Computed values

Crystal	Space group	System	measured	Theory	Remark	Result
ZrGeO4	I-4m2	at 6 GPa	-	HSE06@PBE	-	calculated energy band gap 4.9 eV
HfSSe	-	sheet	-	HSE06@PBE	-	calculated energy band gap 1.5 eV
NaSb	No. 225	-	NaSb (P21/c): formation enthalpy = -0.33 eV/atom (298 K, thermochemical tables)	MS2	doubtful: it includes the strain energy of another functional's geometry	ΔEf 0.3 eV/atom
thallium bismuth disulfide (TlBiS₂)	No. 194	-	TlBiS2 (R-3m): band gap = 0.4 eV	DFT-PBEsol	-	calculated energy band gap 0.3 eV
PbSb2O6-type CaSb2O6	P-31m	-	-	RPBE	-	electron effective mass m* 0.40 m_e
LaAu	No. 63	+1% biaxial strain in the (001) plane	-	DFT-r2SCAN	-	longest La bond length in the first coordination shell 3.278 Å; lattice strain Δd/d0 of the (001) planes -1.180 %
NaYbTe₂	No. 166	-	-	DFT-PBE	-	volume per atom 31 A^3/atom
antiperovskite Mn₃ZnC	-	-	ordered moment = 1.3 μB (powder, for Mn, 295 K, neutron diffraction)	PW91	-	density of states N(E) averaged over approximately EF ± 0.2 eV 0.649 states/eV per atom; DOS spin polarization near EF -34.31 %; largest atomic spin magnetic moment 2.215 Bohr magnetons
rhombohedral bismuth iron oxide	-	-0.75% biaxial strain in the (0001) plane	-	DFT-PBE	-	lattice strain Δd/d0 of the (0001) planes 0.558 %
LiMnSnO₄	No. 26	spins alternating (001) planes	-	HSE03	-	magnetization M 0.0 μ_B/atom
Fe₅CoPtMn	No. 123	-	-	DFT-PBEsol	doubtful	ΔEf 0.0 eV/atom
IrPtNi₂Si₄	No. 6	-1.2% biaxial strain in the (100) plane	-	DFT-PBEsol	-	density of states N(E) averaged over approximately EF ± 0.2 eV 0.263 states/eV per atom; E_strained − E_unstrained 4.214 meV atom⁻¹; mean biaxial stress (tension positive) -3.975 GPa
ordered Cd₀.₂₅Hg₀.₇₅Se₀.₂₅Te₀.₇₅	No. 25	-	-	MACE-MPA-0 (machine-learned potential)	-	K0 36 GPa
LaMgSi	No. 109	-	-	LAK	doubtful: it includes the strain energy of another functional's geometry	ΔEf -0.5 eV/atom
stannite Cu2CdSnSe4	I-42m	-1.6% biaxial strain in the (001) plane	-	PET-OMAD-S (machine-learned potential)	without LO-TO splitting	maximum zone-center phonon frequency (no LO-TO splitting) 225 1/cm
Hg₁₁Ga₄P₄Cl₁₆	No. 12	+1% uniaxial strain along [001]	unstrained Hg11Ga4P4Cl16 (C2/m): volume = 29.07 Å³/atom (293 K, diffraction)	DFT (LDA)	-	volume per atom 27 A^3/atom
Ca₄GeBr₄	No. 215	-	-	DFT-PBEsol	-	elastic constant C11 45.13 GPa; elastic constant C12 19.80 GPa; elastic constant C44 -2.05 GPa
PbCdS₂	No. 140	at 6 GPa	-	DFT-r2SCAN	-	unit cell dimension a 7.061 Å; lattice constant c 6.708 Å; mass per unit volume 7.622 g/cc; average nearest-neighbor distance 2.679 Å; distance from sulfur to the closest atom in its first coordination shell 2.551 Å; longest S bond length in the first coordination shell 2.551 Å
TiVO4	P21/c	-	-	PET-OMat-S (machine-learned potential)	-	volume per atom 10 A^3/atom
Pt₂MnSe₃	No. 164	-	-	DFT-PBE	doubtful: it includes the strain energy of another functional's geometry	ΔEf -0.1 eV/atom
caesium silver bismuth chloride double perovskite	No. 225	-	-	DFT-PBE	-	static k value 15
LaV12B6	R-3m	-	-	DFT-PBE	-	volume per atom 12 A^3/atom
Cs₂CdS₂O₆	No. 166	-	-	MACE-MPA-0+D3(BJ) (machine-learned potential)	-	softest optical mode frequency at q = 0 (negative if unstable) 72.05 1/cm
FeIrPd₂	No. 225	-	-	MACE-MPA-0 (machine-learned potential)	-	softest optical mode frequency at q = 0 (negative if unstable) 94.73 1/cm
Ga₄Al₂P₃As₃	No. 156	-	-	r2SCAN+D3(BJ)	-	hole eff. mass (directional harmonic avg.) 0.262 m_e
HfNbO₄	No. 4	on the lattice of HfTiO4	-	DFT-PBEsol	-	average nearest-neighbor distance 2.021 Å; avg. NN distance at the Nb site (7 neighbors) 2.066 Å
CaF2-type PtGa₂	-	-0.8% biaxial strain in the (001) plane	-	DFT-r2SCAN	-	softest optical mode frequency at q = 0 (negative if unstable) 161.3 1/cm
wurtzite indium monophosphide	No. 186	-	InP (P63mc): band gap = 1.42 eV (nanostructure, 300 K, photoluminescence)	DFT-HSE06	-	calculated energy band gap 1.5 eV
CoCu₂	No. 164	-	-	EAM (force field)	-	volume per atom 12 A^3/atom
Bi2Sb4Se6Te3	-	sheet	-	PBE0@PBE	-	ionization energy 6.1 eV
BiRuO₃	No. 161	-	-	DFT-PBE	-	softest optical mode frequency at q = 0 (negative if unstable) 74.55 1/cm
GaAl₂Sb₃	No. 156	-	-	HSE06@PBE	-	calculated energy band gap 1.1 eV